Crystal, Symmetry, Case, Method, Remark, Result, observed
Be9Co2Ge, P-4m2, "double counting: fixed, bands: r2scan, kelvin: 600", "r²SCAN+DMFT at 600 K with a fixed double counting, paramagnetic", -, computed paramagnetic-phase band gap from dynamical mean-field theory 0.0 eV; DMFT mass enhancement 1.21; Sommerfeld parameter γ per f.u. in dynamical mean-field theory (DMFT) 4.1 mJ/(mol K²); largest persistent on-site moment along one axis in the paramagnetic DMFT solution 0.07 Bohr magnetons; largest DMFT instantaneous on-site magnetic moment (z component) 1.27 Bohr magnetons, -
Sn7Co3Mn6, R-3m, "double counting: fixed, kelvin: 600", "r²SCAN+DMFT at 600 K with a fixed double counting, paramagnetic", -, computed paramagnetic-phase band gap from dynamical mean-field theory 0.0 eV; largest persistent on-site moment along one axis in the paramagnetic DMFT solution 2.89 Bohr magnetons; largest DMFT instantaneous on-site magnetic moment (z component) 3.23 Bohr magnetons, -
manganese arsenide, P63/mmc, "double counting: fixed, kelvin: 600", "r²SCAN+DMFT at 600 K with a fixed double counting, paramagnetic", -, computed paramagnetic-phase band gap from dynamical mean-field theory 0.0 eV; largest persistent on-site moment along one axis in the paramagnetic DMFT solution 3.47 Bohr magnetons; largest DMFT instantaneous on-site magnetic moment (z component) 3.66 Bohr magnetons, -
MnHfCa2C2N2, P63/mmc, "double counting: fixed, bands: r2scan, kelvin: 600", "r²SCAN+DMFT at 600 K with a fixed double counting, paramagnetic", -, computed paramagnetic-phase band gap from dynamical mean-field theory 0.0 eV; largest persistent on-site moment along one axis in the paramagnetic DMFT solution 2.15 Bohr magnetons; largest DMFT instantaneous on-site magnetic moment (z component) 2.68 Bohr magnetons, -
TbMo2Fe10, Immm, "double counting: fixed, kelvin: 600", "PBEsol+DMFT at 600 K with a fixed double counting, paramagnetic", 4f levels left out; 4f moments left out, computed paramagnetic-phase band gap from dynamical mean-field theory 0.0 eV; DMFT mass enhancement 3.20; Sommerfeld parameter γ per f.u. in dynamical mean-field theory (DMFT) 214.8 mJ/(mol K²); long-lived local magnetic moment (DMFT) 1.90 Bohr magnetons; DMFT instantaneous local magnetic moment 2.45 Bohr magnetons, -
V6SbP, F4132, "double counting: fixed, bands: r2scan, kelvin: 600", "r²SCAN+DMFT at 600 K with a fixed double counting, paramagnetic", -, computed paramagnetic-phase band gap from dynamical mean-field theory 0.0 eV; DMFT mass enhancement 1.20, -
Fe2YGeC, Cmcm, "double counting: fixed, bands: pbesol, kelvin: 600", "PBEsol+DMFT at 600 K with a fixed double counting, paramagnetic", -, computed paramagnetic-phase band gap from dynamical mean-field theory 0.0 eV; DMFT mass enhancement 2.10; Sommerfeld parameter γ per f.u. in dynamical mean-field theory (DMFT) 40.8 mJ/(mol K²); largest persistent on-site moment along one axis in the paramagnetic DMFT solution 0.80 Bohr magnetons; largest DMFT instantaneous on-site magnetic moment (z component) 1.90 Bohr magnetons, -
HfCoP, Pnma, -, "PBEsol+DMFT at 600 K with a fixed double counting, paramagnetic", -, computed paramagnetic-phase band gap from dynamical mean-field theory 0.0 eV; DMFT mass enhancement 1.20; Sommerfeld parameter γ per f.u. in dynamical mean-field theory (DMFT) 0.6 mJ/(mol K²); largest DMFT instantaneous on-site magnetic moment (z component) 1.37 Bohr magnetons; largest persistent on-site moment along one axis in the paramagnetic DMFT solution 0.00 Bohr magnetons, -
NiCo2Fe3, P4/mmm, "double counting: fixed, bands: pbesol, kelvin: 600", "PBEsol+DMFT at 600 K with a fixed double counting, paramagnetic", -, computed paramagnetic-phase band gap from dynamical mean-field theory 0.0 eV; largest persistent on-site moment along one axis in the paramagnetic DMFT solution 2.42 Bohr magnetons; largest DMFT instantaneous on-site magnetic moment (z component) 2.68 Bohr magnetons, -
CoMn3Si4, R3, "double counting: fixed, bands: pbesol, kelvin: 600", "PBEsol+DMFT at 600 K with a fixed double counting, paramagnetic", -, computed paramagnetic-phase band gap from dynamical mean-field theory 0.0 eV; DMFT mass enhancement 1.74; Sommerfeld parameter γ per f.u. in dynamical mean-field theory (DMFT) 34.1 mJ/(mol K²); long-lived local magnetic moment (DMFT) 0.66 Bohr magnetons; DMFT instantaneous local magnetic moment 1.97 Bohr magnetons, -
CsCl-type ruthenium monosilicide, Pm-3m, -, "r²SCAN+DMFT at 600 K with a fixed double counting, paramagnetic", -, computed paramagnetic-phase band gap from dynamical mean-field theory 0.0 eV; DMFT mass enhancement 1.10; Sommerfeld parameter γ per f.u. in dynamical mean-field theory (DMFT) 0.4 mJ/(mol K²); largest DMFT instantaneous on-site magnetic moment (z component) 1.37 Bohr magnetons; largest persistent on-site moment along one axis in the paramagnetic DMFT solution 0.00 Bohr magnetons, RuSi (P213): band gap = 0.31 eV (activated resistivity)
GaCr2TiN2, P63/mmc, "double counting: fixed, bands: r2scan, kelvin: 600", "r²SCAN+DMFT at 600 K with a fixed double counting, paramagnetic", -, computed paramagnetic-phase band gap from dynamical mean-field theory 0.0 eV; largest persistent on-site moment along one axis in the paramagnetic DMFT solution 1.34 Bohr magnetons; largest DMFT instantaneous on-site magnetic moment (z component) 2.32 Bohr magnetons, -
Fe2Ti4N3, P4/mmm, "double counting: fixed, bands: r2scan, kelvin: 600", "r²SCAN+DMFT at 600 K with a fixed double counting, paramagnetic", -, computed paramagnetic-phase band gap from dynamical mean-field theory 0.0 eV; DMFT mass enhancement 1.18; Sommerfeld parameter γ per f.u. in dynamical mean-field theory (DMFT) 2.9 mJ/(mol K²); largest persistent on-site moment along one axis in the paramagnetic DMFT solution 0.06 Bohr magnetons; largest DMFT instantaneous on-site magnetic moment (z component) 1.59 Bohr magnetons, -
Co3Ge, Immm, "double counting: fixed, bands: r2scan, kelvin: 600", "r²SCAN+DMFT at 600 K with a fixed double counting, paramagnetic", -, computed paramagnetic-phase band gap from dynamical mean-field theory 0.0 eV; largest persistent on-site moment along one axis in the paramagnetic DMFT solution 0.77 Bohr magnetons; largest DMFT instantaneous on-site magnetic moment (z component) 1.54 Bohr magnetons, -
V5La2Ba3O15, P4/mmm, "double counting: fixed, bands: r2scan, kelvin: 600", "r²SCAN+DMFT at 600 K with a fixed double counting, paramagnetic", -, computed paramagnetic-phase band gap from dynamical mean-field theory 0.0 eV; largest persistent on-site moment along one axis in the paramagnetic DMFT solution 0.92 Bohr magnetons; largest DMFT instantaneous on-site magnetic moment (z component) 1.77 Bohr magnetons, -
HgAu3V10Nb2, Pmmm, "double counting: fixed, bands: r2scan, kelvin: 600", "r²SCAN+DMFT at 600 K with a fixed double counting, paramagnetic", -, computed paramagnetic-phase band gap from dynamical mean-field theory 0.0 eV; largest persistent on-site moment along one axis in the paramagnetic DMFT solution 0.62 Bohr magnetons; largest DMFT instantaneous on-site magnetic moment (z component) 2.01 Bohr magnetons, -
FeTiAs, Pnma, "double counting: fixed, bands: pbesol, kelvin: 600", "PBEsol+DMFT at 600 K with a fixed double counting, paramagnetic", -, computed paramagnetic-phase band gap from dynamical mean-field theory 0.0 eV; DMFT mass enhancement 2.60; Sommerfeld parameter γ per f.u. in dynamical mean-field theory (DMFT) 34.6 mJ/(mol K²); largest persistent on-site moment along one axis in the paramagnetic DMFT solution 1.20 Bohr magnetons; largest DMFT instantaneous on-site magnetic moment (z component) 2.05 Bohr magnetons, -
V2CoO4, I41/amd, "u: 7.8, double counting: fixed, bands: pbesol, kelvin: 600", "PBEsol+DMFT at 600 K with U = 7.8 eV and a fixed double counting, paramagnetic", -, computed paramagnetic-phase band gap from dynamical mean-field theory 0.6 eV; largest persistent on-site moment along one axis in the paramagnetic DMFT solution 2.77 Bohr magnetons; largest DMFT instantaneous on-site magnetic moment (z component) 2.81 Bohr magnetons, -
Ti4Mn2InSn, P-4m2, "double counting: fixed, bands: pbesol, kelvin: 600", "PBEsol+DMFT at 600 K with a fixed double counting, paramagnetic", -, computed paramagnetic-phase band gap from dynamical mean-field theory 0.0 eV; DMFT mass enhancement 1.93; Sommerfeld parameter γ per f.u. in dynamical mean-field theory (DMFT) 50.2 mJ/(mol K²); long-lived local magnetic moment (DMFT) 1.75 Bohr magnetons; DMFT instantaneous local magnetic moment 2.74 Bohr magnetons, -
Zr4V3CrAs4, Pmmm, "double counting: fixed, bands: pbesol, kelvin: 600", "PBEsol+DMFT at 600 K with a fixed double counting, paramagnetic", -, computed paramagnetic-phase band gap from dynamical mean-field theory 0.0 eV; DMFT mass enhancement 1.56; Sommerfeld parameter γ per f.u. in dynamical mean-field theory (DMFT) 49.9 mJ/(mol K²); long-lived local magnetic moment (DMFT) 1.27 Bohr magnetons; DMFT instantaneous local magnetic moment 2.35 Bohr magnetons, -
Mn4Ti5, P-3m1, "double counting: fixed, bands: pbesol, kelvin: 600", "PBEsol+DMFT at 600 K with a fixed double counting, paramagnetic", -, computed paramagnetic-phase band gap from dynamical mean-field theory 0.0 eV; DMFT mass enhancement 1.60; Sommerfeld parameter γ per f.u. in dynamical mean-field theory (DMFT) 58.3 mJ/(mol K²); largest persistent on-site moment along one axis in the paramagnetic DMFT solution 1.00 Bohr magnetons; largest DMFT instantaneous on-site magnetic moment (z component) 2.31 Bohr magnetons, -
Al4Pd2RuFe, P4/mmm, "double counting: fixed, bands: pbesol, kelvin: 600", "PBEsol+DMFT at 600 K with a fixed double counting, paramagnetic", -, computed paramagnetic-phase band gap from dynamical mean-field theory 0.0 eV; DMFT mass enhancement 1.73; Sommerfeld parameter γ per f.u. in dynamical mean-field theory (DMFT) 17.6 mJ/(mol K²); largest persistent on-site moment along one axis in the paramagnetic DMFT solution 0.72 Bohr magnetons; largest DMFT instantaneous on-site magnetic moment (z component) 1.77 Bohr magnetons, -
Ru6MnMo, P-6m2, "double counting: fixed, bands: r2scan, kelvin: 600", "r²SCAN+DMFT at 600 K with a fixed double counting, paramagnetic", -, computed paramagnetic-phase band gap from dynamical mean-field theory 0.0 eV; DMFT mass enhancement 1.31; long-lived local magnetic moment (DMFT) 0.83 Bohr magnetons; DMFT instantaneous local magnetic moment 2.33 Bohr magnetons, -
Mo2Sr2O7, R3m, "j: 0.2, double counting: following, bands: r2scan, kelvin: 600", "r²SCAN+DMFT at 600 K with J = 0.2 eV, paramagnetic", -, computed paramagnetic-phase band gap from dynamical mean-field theory 0.0 eV; DMFT mass enhancement 1.46; Sommerfeld parameter γ per f.u. in dynamical mean-field theory (DMFT) 46.1 mJ/(mol K²); largest persistent on-site moment along one axis in the paramagnetic DMFT solution 0.50 Bohr magnetons; largest DMFT instantaneous on-site magnetic moment (z component) 1.58 Bohr magnetons, -
InFe3, Pm-3m, -, "PBEsol+DMFT at 600 K with a fixed double counting, paramagnetic", -, computed paramagnetic-phase band gap from dynamical mean-field theory 0.0 eV; largest DMFT instantaneous on-site magnetic moment (z component) 2.48 Bohr magnetons; largest persistent on-site moment along one axis in the paramagnetic DMFT solution 2.08 Bohr magnetons, -
C14 Laves phase Ru2Lu, -, "double counting: fixed, kelvin: 600", "PBEsol+DMFT at 600 K with a fixed double counting, paramagnetic", -, computed paramagnetic-phase band gap from dynamical mean-field theory 0.0 eV; DMFT mass enhancement 1.20; Sommerfeld parameter γ per f.u. in dynamical mean-field theory (DMFT) 10.1 mJ/(mol K²); largest persistent on-site moment along one axis in the paramagnetic DMFT solution 0.20 Bohr magnetons; largest DMFT instantaneous on-site magnetic moment (z component) 1.56 Bohr magnetons, "Ru2Lu (C14, P63/mmc): band gap = 0 eV (a metal, no gap)"
PdCoGe, P-62m, "double counting: fixed, bands: pbesol, kelvin: 600", "PBEsol+DMFT at 600 K with a fixed double counting, paramagnetic", -, computed paramagnetic-phase band gap from dynamical mean-field theory 0.0 eV; DMFT mass enhancement 1.85; Sommerfeld parameter γ per f.u. in dynamical mean-field theory (DMFT) 15.2 mJ/(mol K²); largest persistent on-site moment along one axis in the paramagnetic DMFT solution 0.59 Bohr magnetons; largest DMFT instantaneous on-site magnetic moment (z component) 1.45 Bohr magnetons, -
CaCu5-type Fe5Gd, P6/mmm, -, "r²SCAN+DMFT at 600 K with a fixed double counting, paramagnetic", -, computed paramagnetic-phase band gap from dynamical mean-field theory 0.0 eV; largest DMFT instantaneous on-site magnetic moment (z component) 2.25 Bohr magnetons; largest persistent on-site moment along one axis in the paramagnetic DMFT solution 1.60 Bohr magnetons, -
InMoMn2, Fm-3m, "double counting: fixed, bands: pbesol, kelvin: 600", "PBEsol+DMFT at 600 K with a fixed double counting, paramagnetic", -, computed paramagnetic-phase band gap from dynamical mean-field theory 0.0 eV; DMFT mass enhancement 2.38; Sommerfeld parameter γ per f.u. in dynamical mean-field theory (DMFT) 37.8 mJ/(mol K²); largest persistent on-site moment along one axis in the paramagnetic DMFT solution 1.19 Bohr magnetons; largest DMFT instantaneous on-site magnetic moment (z component) 2.36 Bohr magnetons, -
Mn3Ti3GeSi2, Pnma, -, "r²SCAN+DMFT at 600 K with a fixed double counting, paramagnetic", -, computed paramagnetic-phase band gap from dynamical mean-field theory 0.0 eV; largest DMFT instantaneous on-site magnetic moment (z component) 2.51 Bohr magnetons; largest persistent on-site moment along one axis in the paramagnetic DMFT solution 1.73 Bohr magnetons, -
Cr3MoC2, P-3m1, "double counting: fixed, bands: r2scan, kelvin: 600", "r²SCAN+DMFT at 600 K with a fixed double counting, paramagnetic", -, computed paramagnetic-phase band gap from dynamical mean-field theory 0.0 eV; DMFT mass enhancement 1.38; Sommerfeld parameter γ per f.u. in dynamical mean-field theory (DMFT) 15.2 mJ/(mol K²); largest persistent on-site moment along one axis in the paramagnetic DMFT solution 0.35 Bohr magnetons; largest DMFT instantaneous on-site magnetic moment (z component) 2.00 Bohr magnetons, -
Ti5V2MnC8, I4/mmm, "double counting: fixed, bands: pbesol, kelvin: 600", "PBEsol+DMFT at 600 K with a fixed double counting, paramagnetic", -, computed paramagnetic-phase band gap from dynamical mean-field theory 0.0 eV; DMFT mass enhancement 2.56; Sommerfeld parameter γ per f.u. in dynamical mean-field theory (DMFT) 53.2 mJ/(mol K²); largest persistent on-site moment along one axis in the paramagnetic DMFT solution 1.59 Bohr magnetons; largest DMFT instantaneous on-site magnetic moment (z component) 2.37 Bohr magnetons, -